We ran HISS on monoclinic La1 Lu1 Nb2 O8 (space group Cm, no. 8) (+2% biaxial strain parallel to (001)) and found that its computed smallest direct gap is 5.244 eV.

When CdZn3S3Se (space group R3m) is calculated with PET-OMat-S+D3(BJ) (machine-learned potential), the elastic modulus C44 is 22.88 GPa, the Poisson's ratio (Voigt–Reuss–Hill average) is 0.326, the aggregate compressional wave velocity VP is 4.712 km/s, the polycrystalline shear wave velocity is 2.393 km/s and the ΘD (elastic) is 286.9 K.

When monoclinic Ag1 Ca2 Pd2 (space group C2/m, no. 12) is calculated with PET-OMAD-S (machine-learned potential), the highest zone-center phonon frequency of the computed cell is 218.9 cm^-1.

We ran LDA on tetragonal F4 Tl2 V1 (space group I4/mmm, no. 139) (+2.4% equibiaxial strain in (001), other strain components zero) and found that its electronic DOS in a window of about ±0.2 eV centered on the Fermi energy is 0.435 states/eV per atom, its spin polarisation of the electronic states near the Fermi level is 85.13 % and its largest local magnetic moment (spin contribution) is 2.861 μ_B.

When CdI2-type HfSe2 (-1.6% [1-100] uniaxial strain) is calculated with vdW-DF3-opt1, the computed band gap is 0.2 eV. In experiments on unstrained HfSe2 (CdI2 type, P-3m1), the band gap is 1.13 eV (indirect, optical absorption).

When thortveitite (Sc2Si2O7) (-1.2% biaxial strain parallel to (001)) is calculated with r2SCAN (remark: without LO-TO splitting), the highest optical phonon frequency at Γ is 1178 cm^-1.

We ran PBEsol on HfTiCSb (space group P63mc) and found that its minimum optical phonon frequency ω_min at the Γ point (imaginary modes negative) is 68.06 cm^-1, its phonon-induced electrical resistivity parallel to the basal plane at room temperature is 18.98 μΩ cm, its phonon resistivity ρph parallel to c at room temperature is 37.24 μΩ cm, its λe-ph is 0.511 and its electronic mean free path ℓ at room temperature is 5.130 nm.

We ran PET-OMat-S (machine-learned potential) on wurtzite MgTe and found that its average volume per atom is 35 Å³/atom. In the lab, it shows a volume of 32.42 Å³/atom (diffraction).

We ran PBEsol on corundum-type Ga2O3 (+3% equibiaxial strain in (10-10), other strain components zero) and found that its computed band gap is 2.0 eV. Experiment gives unstrained Ga2O3 (α, corundum, R-3c) a band gap of 5.1 eV.

We ran PET-OMAD-S (machine-learned potential) on orthorhombic As2 La1 Pd2 (space group Fmmm, no. 69) and found that its average volume per atom is 19 Å³/atom.

We ran HSE06 on tetragonal ordered Ga0.75Al0.25N (space group I-42m, no. 121) (-4.5% [001] uniaxial strain) and found that its computed smallest direct gap is 3.595 eV. In experiments on Ga0.75Al0.25N (alloy, P63mc), the band gap is 3.95 eV (film, 106 nm, 300 K, spectroscopic ellipsometry).

We ran r2SCAN on cubic I1 Li6 N1 O5 (space group F-43m, no. 216) and found that its electron effective mass m* is 0.88 m0.

We ran PBEsol on orthorhombic K3 O1 Rb3 S2 (space group Fmm2, no. 42) and found that its electron effective mass m* is 0.32 m0.

When VSeBr (space group P21/m) (at 4 GPa) is calculated with rVV10 (remark: doubtful: it relaxed to a cell whose proportions differ from the given one's by over 8%), the computed band gap is 0.0 eV.

When triclinic S1 Te1 Tl1 (space group P1, no. 1) is calculated with rev-vdW-DF2, the polycrystalline shear wave velocity is 1.301 km/s and the ΘD (elastic) is 137.4 K.

When monoclinic ordered Sr0.5Ca0.5I2 (space group P2/m, no. 10) is calculated with HISS+SOC, the computed band gap is 4.8 eV.